Calculated properties

1. rubidium hexafluorozirconate (space group P3̄m1): r²SCAN0 formation enthalpy -3.8 eV per atom
2. FeTe2O5Br (space group P21/c): revPBE+D3 (remark: D3 may have made this false) formation enthalpy -0.9 eV per atom
3. Nb3Br8 (space group R-3m): PBE+D3 (remark: without LO-TO splitting) highest Γ-point phonon frequency 305 cm^-1 [lab value: highest zone-centre phonon 310 cm⁻¹ (300 K, polarized Raman scattering)]
4. caesium silver indium chloride double perovskite, r2SCAN+rVV10 optimized structure: CAM-B3LYP calculated minimum direct energy gap 5.14 eV
5. Fe₂BP₃O₁₂ (space group P6₃/m): r²SCAN0 length of lattice vector a 8.013 Å, unit-cell edge length c 7.386 Å [lab value: a = 8.031, c = 7.409 Å (hexagonal)]
6. B2 IrAl (space group Pm-3m): rev-vdW-DF2 formation enthalpy -0.9 eV per atom [lab value: formation enthalpy -185 kJ/mol, or -0.961 eV per atom (give or take 0.018, by direct synthesis calorimetry)]
7. Ba2HgS5 (space group Pnma): RPBE average volume per atom 30 Å3/atom [lab value: volume 27.67 Å³/atom (293 K, diffraction)]
8. lithium aluminium oxide (space group P4₁2₁2): revPBE formation enthalpy -2.6 eV per atom [lab value: formation enthalpy -1190 kJ/mol (298 K, Kubaschewski's thermochemical tables)]
9. K₄Ge(P₂S₆)₂ (space group C2/c): vdW-DF-cx calculated minimum direct energy gap 2.02 eV
10. CaZnOS (space group P63mc), on the r2SCAN structure: QSGW calculated band gap 5.3 eV [lab value: band gap 4.27 eV (powder, diffuse reflectance)]
11. scheelite calcium wolframate: r²SCANh formation enthalpy -2.9 eV per atom [lab value: formation enthalpy -392.5 kcal/mol (298 K)]
12. chalcopyrite copper aluminum selenide (space group I4̄2d): r2SCAN meta-GGA unit-cell edge length c 11.045 Å [lab value: a = 5.61, c = 10.92 Å (chalcopyrite, 298 K)]